Calculated properties

Calculations on Al<sub>2</sub>LaO<sub>6</sub>Y (#164) with DFT (r2SCAN) yield a formation energy per atom of -3.47 eV atom⁻¹.
With DFT (PBE), we obtain for BaO<sub>6</sub>PbZr<sub>2</sub> (#123) (under biaxial strain of +1% in the (001) plane) (remark: doubtful) a hole effective mass m<sub>h</sub>* harmonically averaged over directions of 1.591 m₀.
Calculations on CIn<sub>2</sub>KP (#99) (under biaxial strain of -0.75% in the (110) plane) with DFT (PBE) yield a volume of 26.0 A^3/atom.
Experimentally, AlN (F-43m) has a highest zone-centre phonon of 646 cm⁻¹ (film, infrared spectroscopic ellipsometry). Calculations on wurtzite AlN (P63mc) (-0.8% biaxial strain in the (10-10) plane) with DFT (PBEsol) (remark: without LO-TO splitting) yield a highest-frequency Γ mode without LO–TO splitting of 722 cm⁻¹.
With EAM (force field), we obtain for Fe<sub>2</sub>Ni<sub>9</sub>Pt (#65) a G<sub>Hill</sub> of 72.40 GPa, a VRH Young's modulus of 191.4 GPa, a polycrystalline Poisson's ratio ν (Hill average) of 0.322, a v<sub>L</sub> (polycrystal) of 5.151 km/s, a speed of sound (shear waves, polycrystal) of 2.638 km/s and a Debye temperature (elastic) of 394.3 K.
Calculations on CaHgI3 (R3c, rhombohedral) with PET-MAD-S 1.6 (machine-learned potential) yield a formation energy per atom of -1.24 eV atom⁻¹.
Calculations on CoNiRuSi<sub>6</sub> (#156) with DFT (PBEsol) yield a unit cell dimension a of 3.804 Å, a c-axis lattice parameter of 9.599 Å, a theoretical density of 5.345 g cm⁻³ and an avg. NN distance r<sub>NN</sub> of 2.312 Å.
Calculations on Hf<sub>2</sub>Si<sub>4</sub>TaTi (#25) with DFT (PBE) yield a volume of 16.5 A^3/atom.
Calculations on C<sub>5</sub>Si<sub>4</sub>Zr (#160) with SevenNet-l3i5+D3(BJ) (machine-learned potential) yield a G<sub>Hill</sub> of 42.83 GPa, a VRH Young's modulus of 119.4 GPa, a C<sub>11</sub> of 334.4 GPa, a C<sub>12</sub> of 120.7 GPa, a C<sub>13</sub> of 96.40 GPa and a C<sub>33</sub> of 390.0 GPa.
With PW91, we obtain for NiTi (#139) (remark: doubtful: it includes the strain energy of another functional's geometry) a total energy with respect to the P21/m structure of 44.89 meV per atom.
As measured, unstrained Li2MgMn3O8 (cation-ordered cubic spinel, P4332) has an ordered moment of 3 μB (powder, for Mn, 1.8 K, SQUID magnetisation isotherm up to 7 T). With DFT (r2SCAN), we obtain for Li2MgMn3O8 (R-3m) (-1.2% uniaxial strain along [0001]) a largest atomic spin magnetic moment of 2.869 Bohr magnetons.
Calculations on Ni<sub>3</sub>Pt<sub>3</sub>Sn<sub>2</sub> (#115) (uniaxial strain ∥ [110]: -0.8%) with vdW-DF-cx (remark: doubtful) yield a density of states within about 0.2 eV of the Fermi energy of 0.397 states/eV per atom.
With DFT (PBEsol), we obtain for Co<sub>3</sub>Ge<sub>2</sub>Se<sub>2</sub> (#166) (uniaxial strain ∥ [0001]: -2.4%) a density of states within about 0.2 eV of the Fermi energy of 0.663 states/eV per atom, an energy relative to the unstrained structure of 5.131 meV per atom and a uniaxial normal stress (compression negative) of -4.962 GPa.
With DFT (PBE), we obtain for a sheet of molybdenum(IV) telluride an electron affinity of 3.81 eV.
Calculations on RbAuSe (Cmcm) (+4.5% biaxial strain in the (001) plane) with DFT (PBEsol) (remark: without LO-TO splitting) yield a highest-frequency Γ mode without LO–TO splitting of 237 cm⁻¹.
Calculations on VMoS2Te2 (P-6m2) with DFT (PBE) yield a density of states within about 0.2 eV of the Fermi energy of 0.615 states/eV per atom, a degree of spin polarisation around E<sub>F</sub> of -38.32 % and a largest atomic spin magnetic moment of 0.625 Bohr magnetons.
With MACE-MPA-0+D3(BJ) (machine-learned potential), we obtain for ScAl3O6 (Cm) a bulk modulus K of 184 GPa.
With DFT (PBE), we obtain for Au<sub>6</sub>BiIn<sub>4</sub>Sn (#12) (biaxially strained by -3.6% in the (010) plane, cell otherwise fixed) (remark: doubtful: a control may not isolate what it is meant to, or may not be quite as described) an avg. NN distance r<sub>NN</sub> of 2.812 Å, a minimum first-shell distance around Au of 2.755 Å and a maximum first-shell bond length around gold of 3.410 Å.
With PET-MAD-S 1.6+D3(BJ) (machine-learned potential), we obtain for Bi2TeSe (P3m1) a volume of 32.2 A^3/atom.
Calculations on IrPt (Cmmm) with DFT (LDA) (remark: doubtful: it includes the strain energy of another functional's geometry) yield a formation energy per atom of 0.25 eV atom⁻¹.
Calculations on Nb2RuIrO8 (Cmmm) (+3% uniaxial strain along [010], other dimensions held) with DFT (PBE) yield a magnetization M of 0.09 Bohr magnetons per atom.
With rev-vdW-DF2, we obtain for Zn3GeO4 (R3m) (+1% biaxial strain in the (0001) plane) an energy relative to the unstrained structure of 1.637 meV per atom and a mean biaxial stress (tension positive) of 2.262 GPa.
With DFT (PBE), we obtain for HgZn3S4 (P3m1) (+1.5% biaxial strain in the (0001) plane) (remark: doubtful) an average electronic part of the relative permittivity of 6.953 and a directionally averaged long-wavelength refractive index of 2.637.
With PBE+D3(BJ), we obtain for LiInCl4 (R-3m) a theoretical density of 3.254 g cm⁻³, an avg. NN distance r<sub>NN</sub> of 2.421 Å, a unit cell dimension a of 5.017 Å, a c-axis lattice parameter of 18.51 Å and an average distance from the Li site to its 2 nearest neighbors of 2.476 Å.